Simulation summary

Within r²SCAN+rVV10, KB$_3$Se$_5$ [P2$_1$] is found to have a net moment of 0.00 μB per atom.
Al$_2$SiO$_5$ [Pnma] (temperature: 600) was studied in Boltzmann equation in PET-MAD, on a structure that the potential relaxed and DFT didn't, where its mean lattice thermal conductivity at 600 K by the Boltzmann equation in a learned potential equals 8.10 W/(m K), its lattice thermal conductivity in its best direction at 600 K by the Boltzmann equation in a learned potential equals 11.38 W/(m K), its lattice thermal conductivity in its worst direction at 600 K by the Boltzmann equation in a learned potential equals 6.42 W/(m K), its ratio of the best direction's lattice thermal conductivity to the worst's at 600 K by the Boltzmann equation in a learned potential equals 1.77, its mean lattice thermal conductivity with one isotope of each element at 600 K by the Boltzmann equation in a learned potential equals 8.11 W/(m K) and its mean width of the phonons, as a share of their frequency, at 600 K by the Boltzmann equation in a learned potential equals 2.30 %.
Within r²SCAN+rVV10, KSiAs [P6$_3$mc] is found to have a shear modulus of 28 GPa and a Young's modulus of 69 GPa.
CaMg2Bi2 [R-3m] was studied in HSE06+D3, where its theoretical least direct gap equals 0.99 eV, its density equals 5.79 g/cm³ and its energy above competing phases equals 104 meV/atom. When CaMg2Bi2 (Al2CaSi2 type, P-3m1) is measured, the density is 5.8 g/cm³ (direct density measurement).
The (12-3) surface of InGa4Al5Sb8As2 [P2] was studied in r2SCAN, where its surface energy equals 0.61 J/m².
Within r2SCAN, Sc$_2$ReRu [Fm$\bar{3}$m] (non-spin-polarized) is found to have a volume of 16.7 Å³ per atom.
Ac$_3$SbO$_3$ [Pnma] was studied in r2SCAN, where its shear modulus equals 32 GPa and its Young's modulus equals 85 GPa.
Within HSE06, GeSb$_4$SiO$_7$(BO$_3$)$_2$ [P1] is found to have an electronic permittivity of 2.38, a lowest optical vibration at Γ of 23 cm⁻¹ and a highest vibration at Γ, with the longitudinal shift of 1432 cm⁻¹.
Within Boltzmann equation in r²SCAN, HfSnO$_4$ [Cmmm] (temperature: 300, grain: 20) is found to have a mean lattice thermal conductivity at 300 K by the Boltzmann equation in r2SCAN of 32.91 W/(m K), a lattice thermal conductivity in its worst direction at 300 K by the Boltzmann equation in r2SCAN of 25.31 W/(m K), a ratio of the best direction's lattice thermal conductivity to the worst's at 300 K by the Boltzmann equation in r2SCAN of 1.84, a mean width of the phonons, as a share of their frequency, at 300 K by the Boltzmann equation in r2SCAN of 1.04 %, a share of the lattice thermal conductivity that is tunnelling between modes at 300 K by the Boltzmann equation in r2SCAN of 0.95 % and a mean lattice thermal conductivity in r2SCAN at 300 K in grains of 20 nm of 9.6 W/(m K).
Within r2SCAN, the (100) surface plane of Li$_3$Pd [Fm$\bar{3}$m] is found to have a work function of 2.86 eV.
Within r²SCAN+rVV10, Ga$_3$AsS$_3$ [Cm] is found to have a volume of 22.1 Å³ per atom.
Zr2O3S [P4/nmm] was studied in r²SCAN with independent particles and HSE06's gap, where its spread of the onset of absorption between polarisations equals 0.33 eV, its electronic permittivity by independent particles equals 6.95, its limiting solar efficiency of a film 500 nm thick equals 6.3 % and its absorption coefficient at 589 nm equals 0.00 per μm.
Within r²SCAN+U, with PBEsol+U's ε∞, CrTi$_2$V$_2$O$_8$ [P1] is found to have a highest vibration at Γ, with the longitudinal shift of 721 cm⁻¹.
Within r2SCAN, Ca3MgB8O16 [P21] is found to have a volume of 10.0 Å³ per atom.
Within r2SCAN, ZnAlP2N5 [Cm, no. 8] is found to have a shear modulus of 82 GPa and a Young's modulus of 210 GPa.
Within r2SCAN, Hf$_2$Nb$_9$Tc [C2/m] is found to have an energy of formation of -0.08 eV per atom.
YZrTaO$_6$ [P312] was studied in PBE0, where its theoretical band gap equals 6.50 eV.
Within PBEsol, the (001) surface of Ti3O4F [Cmcm] is found to have a work function of 3.02 eV.
Within r2SCAN, YMgB4 [Cmmm] is found to have a volume of 10.8 Å³ per atom.
Within r2SCAN, MgNb$_2$N$_3$ [P6$_3$22] is found to have a density of 6.77 g/cm³, an energy above competing phases of -90 meV/atom, a cohesive energy of 6.20 eV/atom and a states at Fermi level of 0.01 per eV per atom.
Th2ScH6 [Immm] was studied in r2SCAN, where its volume equals 12.2 Å³ per atom.
Ge$_2$Bi$_2$Po$_3$Te$_2$ [P$\bar{3}$m1] was studied in r²SCAN+D4, where its shear modulus equals 22 GPa and its Young's modulus equals 55 GPa.
Within r²SCAN+U, the (001) surface of Ca3WO6 [Pc] (remark: may be polar) is found to have a surface energy of 1.22 J/m².
Within HSE06, galena (PbS) [Fm-3m] is found to have a volume of 26.5 Å³ per atom. Measurements on PbS (Fm-3m) find a volume of 25.91 Å³/atom (150 K, diffraction).